Calculations on CsRb2BiF6 (space group P21) with DD-r2SCANH with spin-orbit coupling yield a theoretical band gap of 8.14 eV.
With r2SCAN, we obtain for tetragonal AgBa2TeO6 (space group I4/m, tetragonal) a density of 6.82 g/cm³, an energy above competing phases of -7 meV/atom and a cohesive energy of 4.51 eV/atom.
Calculations on BiMnO(AsO4) (space group C2/c) with a test of r2SCAN+U's magnetic order (no splitting calculated) yield a mean altermagnetic splitting in HSE06 of 0.000 eV.
With r2SCAN+D4, we obtain for trigonal TiTe2 (space group P-3m1, trigonal) a volume of 28.3 Å³/atom.
Calculations on hexagonal Fe3Ba2NaO9 (space group P6_3/mmc, hexagonal) with r2SCAN+U yield a formation energy of -1.89 eV/atom.
With HSE06, we obtain for monoclinic HgB2S4 (space group P2_1/c, monoclinic) a theoretical band gap of 3.03 eV.
Calculations on Ca6Ni23 (space group Fm-3m) with r2SCAN yield a magnetic moment of 0.37 μB/atom.
Calculations on Ba3Lu2W2O12 (space group P-4m2) with r2SCAN yield a formation energy of -3.15 eV/atom.
Calculations on orthorhombic ScLaOSe2 (space group Pnma, orthorhombic) with r2SCAN+rVV10 yield a magnetic moment of 0.00 μB/atom.
Calculations on monoclinic TlLuC2O6 (space group P2_1/m, monoclinic) with PBE0 yield a theoretical band gap of 6.12 eV.
Calculations on Tl4Fe3Cl12 (space group I4/m) with r2SCAN+U+rVV10 yield a volume of 24.8 Å³/atom.
With r2SCAN, we obtain for tetragonal Al3SmGe (space group I4mm, tetragonal) a formation energy of -0.35 eV/atom.
With r2SCAN+rVV10, we obtain for LiSrF3 (space group Pm-3m) a volume of 10.9 Å³/atom.
Calculations on orthorhombic V2O5 (space group Fdd2, orthorhombic) with r2SCAN yield a volume of 19.9 Å³/atom. As measured, V2O5 (Pmmn) has a volume of 12.91 Å³/atom (diffraction).
With r2SCAN+U+rVV10, we obtain for Mg3NiO4 (space group I4/mmm) a magnetic moment of 0.00 μB/atom.
Calculations on Re2O3 (space group R-3c) with PBE yield a formation energy of -0.88 eV/atom. When Re2O3 (phase not stated) is measured, the formation enthalpy is -500 kJ/mol, or -1.04 eV/atom (298 K, precipitated).
Calculations on tetragonal FeAgS2 (space group P-4m2, tetragonal) with r2SCAN+rVV10 yield a largest atomic moment of 3.40 μB, a magnetisation of 0.00 T and a lead of parallel spins over the best other order of -440.9 meV per magnetic atom.
With r2SCAN+rVV10, we obtain for rhombohedral LuKO2 (space group R-3m, rhombohedral) a volume of 15.0 Å³/atom.
Calculations on rhombohedral ZrCaO3 (space group R3c, rhombohedral) with HSE06 yield a theoretical band gap of 6.09 eV.
Calculations on orthorhombic AlTm2O4Br (space group Cmcm, orthorhombic) with PBE yield a volume of 14.4 Å³/atom.
Calculations on monoclinic Zr2Sc3K3O10 (space group C2/m, monoclinic) with r2SCAN+rVV10 yield a magnetic moment of 0.00 μB/atom.
Calculations on orthorhombic CuPdTi2 (space group Pmmn, orthorhombic) with PBE yield a density of 7.34 g/cm³, an energy above competing phases of 64 meV/atom, a cohesive energy of 4.76 eV/atom and a states at Fermi level of 1.17 per eV per atom.
Calculations on tetragonal Al3Os2 (space group I4/mmm, tetragonal) with PBE yield a shear modulus of 116 GPa and a Young's modulus of 292 GPa.
Calculations on GdScS3 (space group Pnma) with r2SCAN yield a largest atomic moment of 6.97 μB, a magnetisation of 0.00 T and a lead of parallel spins over the best other order of 0.0 meV per magnetic atom.